DFT results

MACE-MPA-0 (machine-learned potential) gives orthorhombic Nb11Ta in Cmmm, no. 65 (at 6 GPa) a volume of 17.7 Å3/atom.
DFT-PBEsol gives Mg4Ge4Te3SSe4 in P1 a volume of 22.9 Å3/atom.
DFT-PBEsol gives CaTiNb2O8 in I-4m2 a volume of 12.9 Å3/atom.
PET-OMat-S (machine-learned potential) gives MnPdS2 in R-3m a volume of 16.5 Å3/atom.
PET-OMat-S (machine-learned potential) predicts that orthorhombic Rb3TaSe3Te in Cmc21, no. 36 has a volume of 39.9 Å3/atom.
DFT-PBEsol predicts that tetragonal MnFe6Ni7 in P4/mmm, no. 123 has a volume of 10.7 Å3/atom.
When C18H10Cl2N2O4 (P21/c) is measured, the volume is 10.73 Å³/atom (305 K, diffraction). r2SCAN+D3(BJ) predicts that monoclinic C18H10Cl2N2O4 in P21/c, no. 14 has a volume of 10.0 Å3/atom.
PET-OMat-S (machine-learned potential) gives orthorhombic Fe5Ge2Si in Fmmm, no. 69 (remark: not the ground state) a volume of 11.3 Å3/atom.
rev-vdW-DF2 predicts that In7GaSe4S4 in P3m1 (-3% biaxial strain in the (0001) plane) has a volume of 26.6 Å3/atom.
MS0 predicts that NbMoMgC in P-3m1 has a volume of 15.1 Å3/atom.
In the lab, BaAu2 (P6/mmm) shows a volume of 27.44 Å³/atom (diffraction). DFT-PBEsol predicts that hexagonal BaAu2 in P6/mmm, no. 191 has a volume of 27.1 Å3/atom.
SevenNet-l3i5 (machine-learned potential) gives orthorhombic In2Te in Cmcm, no. 63 (at 2 GPa) a volume of 29.9 Å3/atom.
PET-MAD-S 1.6 (machine-learned potential) predicts that tetragonal CoAuSn in I4/mmm, no. 139 has a volume of 17.1 Å3/atom.
DFT-PBEsol predicts that tetragonal gallium bismide in I4/m, no. 87 (at 2 GPa) has a volume of 24.4 Å3/atom.
Measurements on unstrained C6Cl4O2 (P21/c) find a volume of 17.01 Å³/atom (100 K, diffraction). r2SCAN+rVV10 gives monoclinic C6Cl4O2 in P21/c, no. 14 (+0.75% biaxial strain in the (001) plane) a volume of 16.4 Å3/atom.
As measured, MoPt2 (Immm) at ambient pressure has a volume of 15.06 Å³/atom (diffraction). MEAM (force field) predicts that orthorhombic MoPt2 in Immm, no. 71 (at 8 GPa) has a volume of 14.5 Å3/atom.
DFT-PBEsol predicts that trigonal Ni3Pd2Cu in P-3m1, no. 164 (at 3 GPa) has a volume of 12.0 Å3/atom.
DFT-PBEsol gives monoclinic Ga2Al3AsSb4 in Cm, no. 8 (-2% uniaxial strain along [010]) a volume of 27.4 Å3/atom.
MACE-MPA-0 (machine-learned potential) gives Ti2MnIn in P4/mmm (at 8 GPa) a volume of 15.0 Å3/atom.
Experiment gives unstrained Cs2TlCl5 (Pnma) a volume of 32.49 Å³/atom (diffraction). LAK predicts that Cs2TlCl5 in I4mm (-0.75% uniaxial strain along [110]) has a volume of 36.2 Å3/atom.
As measured, unstrained BaMg2Si2O7 (C2/c) has a volume of 13.19 Å³/atom (diffraction). rigid-ion Morse (force field) gives BaMg2Si2O7 in C2/c (+3% biaxial strain in the (001) plane) a volume of 13.8 Å3/atom.
When unstrained Ca2SnO4 (Pbam) is measured, the volume is 13.02 Å³/atom (diffraction). DFT-PBEsol predicts that Ca2SnO4 in Pbam (+1.5% biaxial strain in the (010) plane) has a volume of 13.2 Å3/atom.
HSE12s gives Cu2Au3Sn in Cmmm a volume of 16.7 Å3/atom.
DFT-r2SCAN predicts that hexagonal MgZrTe2 in P63/mmc, no. 194 has a volume of 25.3 Å3/atom.
DFT-r2SCAN predicts that orthorhombic In5AlP5Sb in Pmm2, no. 25 (+2% uniaxial strain along [100]) has a volume of 26.4 Å3/atom.
OFR2 predicts that Pb3P4 in P-43m has a volume of 26.8 Å3/atom.
PET-MAD-S 1.6 (machine-learned potential) gives Hg2SiTe4 in P1 a volume of 34.8 Å3/atom.
PET-OMat-S (machine-learned potential) predicts that monoclinic ordered Ta0.25Nb0.75N in Cm, no. 8 has a volume of 10.9 Å3/atom.
SevenNet-l3i5 (machine-learned potential) predicts that orthorhombic HfRuGe in Pnma, no. 62 (+0.5% biaxial strain in the (100) plane) has a volume of 16.8 Å3/atom.
r2SCAN+D4 gives C18H14O2Se2 in P-1 a volume of 10.7 Å3/atom.
PET-OMAD-S (machine-learned potential) predicts that Cs2NiTeO6 in P-3m1 has a volume of 18.3 Å3/atom.
MACE-MPA-0+D3(BJ) (machine-learned potential) predicts that monoclinic C2H6Hg2O6S2 in C2/c, no. 15 (at 3 GPa) has a volume of 11.8 Å3/atom.